Calculations on AuCd2Ga (#160) with HSE yield a volume of 22 Å³ per atom.
With r²SCAN, we obtain for SrLu2S2H4 (#139) (-0.5% strain applied along the [100] axis) a volume of 15 Å³ per atom.
Calculations on lead metastannate (#160) with rMS-RPBEl yield a volume of 14 Å³ per atom. Experimentally, PbSnO3 (Fd-3m) has a volume of 15.39 Å³/atom (diffraction).
With GGA-PBEsol, we obtain for Mg6PtGa2 (#189) a volume of 19 Å³ per atom.
Calculations on IrRu (#221) with vdW-DF2 (remark: doubtful) yield a volume of 16 Å³ per atom.
Calculations on WV2C3 (#8) with r²SCAN yield a volume of 10 Å³ per atom.
With OFR2, we obtain for IrPtCuAl (#47) a volume of 13 Å³ per atom.
With HSE, we obtain for V2BC (Amm2) a volume of 8 Å³ per atom.
With GGA-PBEsol, we obtain for CaSrAu4 (#12) a volume of 23 Å³ per atom.
With BEEF-vdW, we obtain for BaSrSnS4 (#40) a volume of 30 Å³ per atom.
With HSE, we obtain for Fe4Co5 (I4/mmm) (remark: doubtful: it relaxed to a cell whose proportions differ from the given one's by over 8%) a volume of 12 Å³ per atom.
Calculations on KGaGeSeS3 (#1) with r²SCAN yield a volume of 28 Å³ per atom.